DFT results

HSE06@PBE run on calcium iodide(001) surface (Pnnm, no. 58), 13.7 Å thick film finished: calculated band-gap energy = 4.78 eV; vs experimental value: bulk CaI2 (P-3m1): band gap = 6.0 eV
HSE06@PBE run on Al₂Ga₂MgZnO₈ (Imm2, no. 44) finished: calculated band-gap energy = 5.44 eV
vdW-DF-C09 run on yttrium niobate(100) surface (P2₁, no. 4), 15.3 Å thick film finished: calculated band-gap energy = 2.48 eV; vs experimental value: bulk YNbO4 (monoclinic fergusonite, C2/c): band gap = 4.55 eV (powder, UV-vis diffuse reflectance)
SCAN run on indium gallium nitride InGaN₂ (Pmn2₁, no. 31), (100) slab, 10.2 Å thick film finished: calculated band-gap energy = 1.02 eV; vs experimental value: In0.5Ga0.5N (alloy, wurtzite, P63mc): band gap = 1.75 eV (film, 295 K, optical absorption)